Calculated properties

DFT-LDA run on Zr5Nb3Pd2 (space group Amm2) finished: electronic DOS in a window of about ±0.4 eV centered on the Fermi energy = 1.149 states/eV per atom
sX-LDA run on Al3B4N7 (space group R3m), at 2.5 gigapascals finished: calculated minimum direct energy gap = 5.176 eV
PBEsol+U run on EuNiGe3 (space group I4mm) finished: electronic DOS in a window of about ±0.2 eV centered on the Fermi energy = 0.322 states/eV per atom, spin polarisation near the Fermi level = 1.86 %, maximum local spin moment = 6.704 Bohr magnetons
DFT (PBEsol) run on YAgSeTe (space group R-3m) finished: hole eff. mass (directional harmonic avg.) = 0.629 mₑ
MACE-MPA-0 (machine-learned potential) run on ScHf2N2 (space group Immm) finished: bulk modulus B = 169 GPa
LDA+U run on CsCoO2 (space group P4/nmm) (remark: not the ground state; doubtful: it relaxed to a cell whose proportions differ from the given one's by over 8%) finished: hole eff. mass (directional harmonic avg.) = 1.537 mₑ, maximum local spin moment = 2.976 Bohr magnetons [experimental value: CsCoO2 (Cmce): ordered moment = 2.628 μB (for Co, 300 K, neutron powder diffraction)]
DFT (PBEsol) run on NbAu2Ag (space group P4/mmm) finished: bulk modulus B = 164 GPa
hybrid DFT (HSE06) run on V4MoAl (space group P4/mmm), at 2 GPa finished: electronic DOS in a window of about ±0.2 eV centered on the Fermi energy = 0.529 states/eV per atom